DFT results

formula	symmetry	case	method	remark	result	experiment
Ga1 Ir4 La2 Si3	C222	point defect Ca_{La}, 1 out of 6	DFT-PBEsol	-	cell parameter a 5.880 Å; b-axis lattice constant 5.879 Å; cell length c 10.06 Å; average distance from the dopant site to its 16 nearest neighbors 3.204 Å; per-atom volume change ΔV/V_0 -0.676 %	-
PrCoGe	P4/nmm	-	DFT-PBEsol	-	cell parameter a 4.040 Å; cell length c 6.718 Å	a = 4.149, c = 6.856 Å (diffraction)
Al1 Nb3 V8	P3m1	-	DFT-r2SCAN	-	cell parameter a 5.011 Å; cell length c 8.188 Å	-
Cd3ZnSe2Te2	Amm2	Sb substituting for Te, 1 in 8	DFT-r2SCAN	-	cell parameter a 4.372 Å; b-axis lattice constant 8.764 Å; cell length c 12.62 Å; average distance from the dopant site to its 4 nearest neighbors 2.730 Å; per-atom volume change ΔV/V_0 -0.163 %	-
In6 N1 P5	P3m1	point defect As_{N}, 1 out of 4	DFT-r2SCAN	-	cell parameter a 4.108 Å; cell length c 20.11 Å; average distance from the dopant site to its 4 nearest neighbors 2.663 Å; per-atom volume change ΔV/V_0 2.071 %	-
Y8ZnP3Te4	R-3m	Se substituting for P, 1 in 6	DFT-r2SCAN	-	cell parameter a 8.334 Å; cell length c 21.09 Å; average distance from the dopant site to its 6 nearest neighbors 2.920 Å; per-atom volume change ΔV/V_0 0.344 %	-
MoSi2-type Ti2Pd	I4/mmm	point defect Re_{Ti}, 1 out of 18	DFT-r2SCAN	-	cell parameter a 3.091 Å; cell length c 9.968 Å; average distance from the dopant site to its 14 nearest neighbors 2.935 Å; per-atom volume change ΔV/V_0 -0.352 %	-
antiperovskite Cr3NAs	-	-	DFT-r2SCAN	-	cell parameter a 5.309 Å; cell length c 8.107 Å; theoretical density 7.119 g/cm3; nearest-neighbor distance averaged over all atoms 2.062 Å; closest atom–atom distance 1.949 Å	a = 5.36, c = 8.066 Å (tetragonal antiperovskite)
Hf3 Zn2	P4/mmm	-	DFT-r2SCAN	-	cell parameter a 3.252 Å; cell length c 17.63 Å; theoretical density 11.87 g/cm3; nearest-neighbor distance averaged over all atoms 2.873 Å; closest atom–atom distance 2.835 Å	-
C4 Nb2 Ta1 Ti1	P4/mmm	point defect Zr_{Ta}, 1 out of 4	DFT-r2SCAN	-	cell parameter a 4.461 Å; cell length c 4.453 Å; average distance from the dopant site to its 6 nearest neighbors 2.272 Å; per-atom volume change ΔV/V_0 1.060 %	-
Ba2CuGe2O7	P-421m	N substituting for O (next to 2 Ge), 1 in 28	DFT-r2SCAN	-	cell parameter a 8.508 Å; cell length c 5.447 Å; average distance from the dopant site to its 2 nearest neighbors 1.828 Å; per-atom volume change ΔV/V_0 0.394 %	-
sulfur trioxide	P21/c	-	r2SCAN+D3(BJ)	doubtful	cell parameter a 6.095 Å; cell length c 8.956 Å	a = 6.2, b = 4.06, c = 9.31 Å (X-ray diffraction, on the paper's own axes)
B2 Mo1 Ni1	-	(001)-oriented film, thickness: approx. 13 Å, indexing: ordered cell	DFT-PBEsol	-	cell parameter a 3.102 Å; b-axis lattice constant 5.270 Å; nearest-neighbor distance averaged over all atoms 1.972 Å; thickness between the outermost atoms 12.37 Å	-
S2 Sb1	C2/m	-	HSE06+D3	-	cell parameter a 15.17 Å; b-axis lattice constant 3.894 Å; cell length c 11.83 Å; theoretical density 4.233 g/cm3; nearest-neighbor distance averaged over all atoms 2.313 Å; β (conventional cell) 123.4 °	-
Hf1 N2 Sc1	P63/mmc	-	DFT-r2SCAN	-	cell parameter a 3.173 Å; cell length c 10.61 Å	-
Cd3 Mg1 Te4	I-42m	point defect Zn_{Cd} (site 1 of 2), 1 out of 12	DFT-r2SCAN	-	cell parameter a 6.533 Å; cell length c 12.92 Å; average distance from the dopant site to its 4 nearest neighbors 2.680 Å; per-atom volume change ΔV/V_0 -1.265 %	-
Ca1 O11 Ta4	P6322	vanadium substitutional on Ta (site 2 of 2), 1 out of 8	DFT-HSE06	-	cell parameter a 6.251 Å; cell length c 12.10 Å; average distance from the dopant site to its 6 nearest neighbors 1.917 Å; per-atom volume change ΔV/V_0 -1.072 %	-
C3 Mo1 Ti3	Cmcm	point defect S_{C} (site 2 of 2), 1 out of 12	DFT-r2SCAN	-	cell parameter a 8.736 Å; b-axis lattice constant 8.544 Å; cell length c 4.371 Å; average distance from the dopant site to its 6 nearest neighbors 2.308 Å; per-atom volume change ΔV/V_0 3.551 %	-
Hf2 Mo1 Pt1 Si2	Pmn21	vanadium substitutional on Hf (9-fold site), 1 out of 8	DFT-r2SCAN	doubtful: the cells may differ in a second way, such as a distortion that only some of them made, so their differences needn't come from the stated change	cell parameter a 3.727 Å; b-axis lattice constant 6.693 Å; cell length c 7.750 Å; average distance from the dopant site to its 9 nearest neighbors 2.778 Å	-
2H-NbSe2	P63/mmc	Mg substituting for Nb, 1 in 8	r2SCAN+D3(BJ)	-	cell parameter a 3.478 Å; cell length c 12.90 Å; average distance from the dopant site to its 6 nearest neighbors 2.687 Å; per-atom volume change ΔV/V_0 1.250 %	-
Fe7 Ir1	P4/mmm	point defect Ni_{Ir}, 1 out of 4	DFT-PBEsol	-	cell parameter a 4.009 Å; cell length c 5.688 Å; average distance from the dopant site to its 8 nearest neighbors 2.449 Å; per-atom volume change ΔV/V_0 -1.271 %	-
La4Pt3Ni	Pmm2	Au substituting for Ni, 1 in 4	DFT-r2SCAN	-	cell parameter a 3.969 Å; b-axis lattice constant 4.485 Å; cell length c 11.26 Å; average distance from the dopant site to its 9 nearest neighbors 3.139 Å; per-atom volume change ΔV/V_0 1.138 %	-
B1 Co2 Fe1	Pnma	-	DFT-PBEsol	-	cell parameter a 5.178 Å; b-axis lattice constant 6.511 Å; cell length c 4.351 Å; theoretical density 8.356 g/cm3; nearest-neighbor distance averaged over all atoms 2.031 Å; closest atom–atom distance 2.016 Å	-
Se1 Sn3 Te2	P-3m1	point defect Sb_{Se}, 1 out of 4	DFT-r2SCAN	-	cell parameter a 4.415 Å; cell length c 10.87 Å; average distance from the dopant site to its 6 nearest neighbors 3.055 Å; per-atom volume change ΔV/V_0 0.303 %	-